DFT results

Q: What does PBEsol+DMFT at 600 K with a fixed double counting give for LaMgCo4 (No. 216) (double counting: fixed, kelvin: 600)?
A: The proportion of states on the magnetic ions at the poorer edge of the DMFT band gap, defined as 0 if the gap is absent or set by a broad band is 0.0 %.

Q: What does r²SCAN+U give for NiTaO4 (P21/c)?
A: The theoretical electronic band gap is 0.73 eV.

Q: What does r²SCAN give for CsCdBr3 (No. 194)?
A: The theoretical minimum direct energy gap is 3.59 eV.
As measured, CsCdBr3 (P63/mmc) has an optical gap of 4.1 eV (experimental value quoted from earlier work).

Task: estimate the r²SCAN+rVV10 result for BiMoI4Br2 (No. 5).
Answer: largest site-resolved magnetic moment 2.15 μB, saturation magnetization 0.00 T and min(E_non-FM) − E_FM -11.2 meV per magnetic atom

Q: What does GGA-PBEsol give for Au2CdSn7 (No. 160)?
A: The net magnetic moment μ is 0.00 μB per atom.

Q: What does r²SCAN give for Li2HgO2 (I4/mmm)?
A: The formation energy per atom is -1.48 eV atom⁻¹.

Task: estimate the GGA-PBE result for Fe2CoGe (No. 216).
Answer: density 8.66 g/cm^3, ΔE vs. competing phases -24 meV per atom, cohesion energy 4.79 eV atom⁻¹ and density of states at the Fermi level 0.45 per eV per atom

Task: estimate the GGA-PBE result for hexagonal Al4SiC4.
Answer: mean atomic volume 11.4 Å³/atom
Experiment gives it a volume of 11.20 Å³/atom (298 K, diffraction).